DFT results

| compound | symmetry | case | method | volume per atom [Å3/atom] | experiment |
|---|---|---|---|---|---|
| SiO2 (silicon dioxide) | P2_1 | - | MS0 | 15.4 | SiO2 (P3221): volume 13.03 Å³/atom (diffraction) |
| LaCoGe3 | I4mm | - | DFT-LDA | 17.7 | volume 18.67 Å³/atom (diffraction) |
| In3AuAl3Ge2 | P-62m | under biaxial strain of -2.4% in the (10-10) plane | r²SCAN | 19.7 | - |
| Tl2SbBi | P-4m2 | - | r²SCAN | 39.3 | - |
| ordered Cd0.125Hg0.375Zn0.5S | P3m1 | - | DFT-LDA | 21.5 | - |
| C3H6N8 | P-1 | at 1.5 GPa | r2SCAN+D3(BJ) | 7.9 | C3H6N8 (P-1) at ambient pressure: volume 8.57 Å³/atom (150 K, diffraction) |
| Au2InBi | Pmmm | - | GGA-PBEsol | 23.7 | - |
| MnIn12 | Im-3 | P = 2 GPa | r²SCAN | 24.1 | - |